Crystal, Symmetry, System, Method, Volume per atom [Å³/atom], lab value
I₄InKRb₂, P2/m, -, PBEsol, 44.9, -
K2HfTeO6, Fm-3m, -2.4% uniaxial strain along [001], PBEsol, 12.6, -
SnSr₂, Fm3̄m, under an applied pressure of 8 GPa, r2SCAN, 35.1, SnSr2 (Pnma) at ambient pressure: volume 37.95 Å³/atom (diffraction)
CuAu-ordered CuInS₂, -, -1% (001) biaxial strain, LDA, 20.2, unstrained CuInS2 (I-42d): volume 21.04 Å³/atom (diffraction)
Ta3Pd2, I4/mmm, +1% biaxial strain in the (001) plane, EAM (force field), 17.4, -
GaIn₄La₆Zn, I4/mmm, -, r²SCAN+D3(BJ)+SOC, 28.9, -
BiIn₂Pt₄SbTi₄, I4̄, -, PET-MAD-S 1.6+D3(BJ) (machine-learned potential), 19.8, -
CdPb₃S₆Sn₂, Amm2, -, HSE06, 25.3, -
In3Ga4P6As, R3m, -, HSE06, 23.0, -
Ba₂MgS₃, Immm, -, SOGGA11, 27.6, -
HfN₂W₂, Immm, -, HSE06, 11.8, -
Ca₂H₂Te, I4/mmm, -, PET-MAD-S 1.6 (machine-learned potential), 18.9, -
CaO₅Ti₂, Pmmn, -, PBEsol, 12.7, -
O₈PbSnSrTi₂, Cm, -, MACE-MPA-0 (machine-learned potential), 14.6, -
WRu2Ir, Ama2, -, MACE-MPA-0 (machine-learned potential), 14.6, -
Mo3WO12, P1, +1.5% biaxial strain in the (001) plane, r2SCAN, 13.4, -